Calculated properties

Within PBE0@PBE, In3Se2S (Cm) is found to have a calculated minimum direct band gap of 1.650 eV.

Within HSE06@PBE, the (100) alpha-LiSiNO surface (13.1-Å-thick slab) is found to have a calculated minimum direct band gap of 5.129 eV.

Within PBEsol, a (111) surface slab of CaF2 (film thickness ~13 Å) is found to have a calculated minimum direct band gap of 6.864 eV.

the (10-11) A-type La2O3 surface (8.9-Å-thick slab) was studied in HSE06@PBE, where its calculated minimum direct band gap equals 2.510 eV. Experimentally, La2O3 (C-form, Ia-3) has an optical gap of 5.6 eV (film, onset of strong absorption, UV absorption edge).

Within HSE03, an isolated sheet of Sb2STe2 (R3m, #160) (2-layer-thick film) is found to have a calculated minimum direct band gap of 0.493 eV.

Within r2SCANh, an isolated sheet of GeSb2Se2Te2 (R3m, #160) (1-layer slab) is found to have a calculated minimum direct band gap of 0.935 eV.

Within HSE06@PBE, a sheet of HfZrS4 (C2/m) (1 layer) is found to have a calculated minimum direct band gap of 2.096 eV.

Within LDA, the (10-10) surface of 6H-ZnS (P63mc) (10.9 Å film) is found to have a calculated minimum direct band gap of 0.843 eV. Measurements on bulk ZnS (6H, P63mc) find a band gap of 3.84 eV.

Within HSE03, the (111) surface of Cu2O (Pn-3m) (5.0 Å film) is found to have a calculated minimum direct band gap of 1.764 eV. When bulk Cu2O (cuprite, Pn-3m) is measured, the band gap is 2.17 eV.

Within PBEsol+D3, Li4NF (I41/a, #88) is found to have a calculated minimum direct band gap of 2.368 eV.

Within PBEsol, a (001) surface slab of LiBr (thickness ~14 Å, Ag replacing the outermost Li atoms) is found to have a calculated minimum direct band gap of 2.873 eV.

ZrTiO4 (P21/m, #11) was studied in PBEsol, where its calculated minimum direct band gap equals 3.300 eV. In experiments on ZrTiO4 (alloy, Pbcn), the band gap is 3.65 eV (diffuse reflectance at room temperature).